GFN1-xTB (tight binding) run on 4H-SiC (space group P63mc), under uniaxial strain of +1% in the [11-20] direction finished: min. optical phonon freq. at Γ (imag. as negative) = 168.2 cm-1
PBEsol run on NbWMoC3 (space group P3m1) finished: electronic DOS in a window of about ±0.4 eV centered on the Fermi energy = 0.366 states/eV per atom
PBEsol run on Pb2OF5 (space group C2/m) finished: conduction-band effective mass = 0.47 m₀
PET-MAD-S 1.6 (machine-learned potential) run on ordered In0.5Ga0.5Sb (space group P3m1) finished: average volume per atom = 32.0 Å³/atom
PBE run on alpha-NaS (space group P-62m) (remark: without LO-TO splitting) finished: highest Γ-point phonon frequency = 459 cm-1; vs expt.: NaS (P63/mmc): highest zone-centre phonon = 450 cm⁻¹ (powder, Raman)
RPBE+D3 run on hawleyite (CdS), (111)-plane biaxial strain: -3% finished: computed band gap Eg = 1.18 eV; vs expt.: unstrained CdS (sphalerite, F-43m): band gap = 2.42 eV (298 K)
PBE run on Fe2AsCl (space group P-6m2) finished: electronic DOS in a window of about ±0.2 eV centered on the Fermi energy = 0.920 states/eV per atom, ⟨vF⟩ = 2.014 10⁵ m/s, spin polarization around the Fermi energy = -46.35 %, maximum local spin moment = 1.831 Bohr magnetons
PBE run on Co2GaAl (space group P4/mmm) (remark: without LO-TO splitting) finished: highest Γ-point phonon frequency = 351 cm-1
SevenNet-l3i5 (machine-learned potential) run on CoAu2InBi (space group P3m1) (remark: without LO-TO splitting) finished: highest Γ-point phonon frequency = 197 cm-1
PBE+D3(BJ) run on MoPI (space group P-6m2), at p = 3 GPa finished: electronic DOS in a window of about ±0.2 eV centered on the Fermi energy = 0.625 states/eV per atom
PBE run on Cs2AgBiCl6 double perovskite (space group Fm-3m), (111)-plane biaxial strain: -2.4% finished: reciprocal of the direction-averaged inverse hole effective mass = 0.448 m₀, strain energy per atom = 4.229 meV atom⁻¹, average in-plane stress (σxx + σyy)/2 (tensile > 0) = -0.818 GPa
PET-MAD-S 1.6 (machine-learned potential) run on ordered Ta0.25Nb0.75N (space group Pmm2) finished: min. optical phonon freq. at Γ (imag. as negative) = 117.4 cm-1
GLLB-SC run on MgZn3S2Se2 (space group P3m1), at 2 GPa finished: reciprocal of the direction-averaged inverse hole effective mass = 0.403 m₀
r²SCAN run on wurtzite LiF (space group P63mc), +2% biaxial strain in the (0001) plane, other dimensions held finished: computed band gap Eg = 8.28 eV; vs expt.: unstrained LiF (rock salt, Fm-3m): band gap = 13.7 eV (mostly low-temperature values)
r²SCAN run on TaSiC2 (space group P63mc) finished: heat of formation = -0.01 eV per atom
PBEsol run on soda niter (NaNO3) finished: computed band gap Eg = 3.00 eV
PBE+D3(BJ) run on ordered BiSbSe1.5Te1.5 (space group R3m), under uniaxial strain of -1% in the [1-100] direction finished: strain energy per atom = 0.548 meV atom⁻¹, σ (uniaxial, tension positive) = -0.580 GPa
PBEsol run on MnZnS2 (space group Cm) finished: average volume per atom = 19.6 Å³/atom
PBEsol run on Cu3PAs (space group Pmm2) finished: average volume per atom = 15.8 Å³/atom
PBEsol run on Pb3Se2Te (space group P-3m1), (0001)-plane biaxial strain: +1.5%, cell clamped out of plane finished: min. optical phonon freq. at Γ (imag. as negative) = 27.12 cm-1
PET-OMat-S (machine-learned potential) run on cubic perovskite LaAlO3, (111)-plane biaxial strain: -2% (remark: without LO-TO splitting) finished: highest Γ-point phonon frequency = 699 cm-1
PBE run on Y2ScBN4 (space group I4/mmm) finished: compression modulus = 134 GPa
WC run on double perovskite Cs2AgSbCl6 finished: computed minimum direct band gap = 2.272 eV
r²SCAN run on HgZn2SeTe2 (space group P3m1), +4.5% biaxial strain in the (10-10) plane, other dimensions held finished: min. optical phonon freq. at Γ (imag. as negative) = 27.40 cm-1